Compound  Symmetry  Case  Method  Calculated E_g [eV]  measured
LaNiO6Br  #149  moments aligned ↑↑↓  DFT-HSE06  2.03  -
KZnP  #187  fixed RbZnP cell  DFT-r2SCAN  0.86  -
ordered Cd2Ge0.5Si0.5O4  #10  (010) plane strained biaxially by +2.4%, remaining dimensions unchanged  DFT-PBEsol  0.48  -
MgBe3Se4  #215  -3% (001) biaxial strain  DFT-HSE06  3.37  -
Na3Ba3As2Bi  #189  under an applied pressure of 1.5 GPa  GW (G0W0 from HSE06)  1.72  -
HfSnSe4  #164  -  GW (G0W0 from PBE)  1.14  -
C17H10FN3O2  #2  -  GW (G0W0 from r²SCAN)  4.12  -
MnRuPt2Ni2  P2/m  -  DFT-PBEsol  0.00  -
tetragonal tungsten trioxide  #130  uniaxially strained by +3.6% along [100]  B3LYP  1.98  WO3 (P21/c): band gap 2.7 eV (n-type)
ordered Ta0.5Nb0.5C  #187  under an applied pressure of 5 GPa  revTPSS  0.00  -
Fe3PtNi4  #12  -4.5% (010) biaxial strain  LDA+SOC  0.00  -
K2ThCu2S4  C2/m  -  DFT-HSE06  2.10  optical gap 2.17 eV (at an unstated temperature, by optical spectroscopy)